1. Mg3ZnO4 (space group Cmmm), -1.6% uniaxial strain along [010]: PBE distance from zinc to the furthest atom in its first coordination sphere 2.179 Å, mean transverse strain ε_trans 0.513 %
2. W₃Fe (space group R-3m): r2SCAN average DOS within approximately ±0.2 eV of the Fermi level 0.558 states/eV per atom, average vF 5.315 10⁵ m/s, spin polarization ratio near the Fermi energy 31.00 %, largest single-site spin moment (m_max) 2.758 Bohr magnetons
3. TiS₂, atomically thin sheet: GLLB-SC theoretical Eg 0.58 eV
4. PbZrO₃ (space group P4mm), (001)-plane biaxial strain: -1%: PET-MAD-S 1.6 (machine-learned potential) V/N 14.5 Å³/atom [experimental value: unstrained PbZrO3 (Pbam): volume 14.25 Å³/atom (300 K, diffraction)]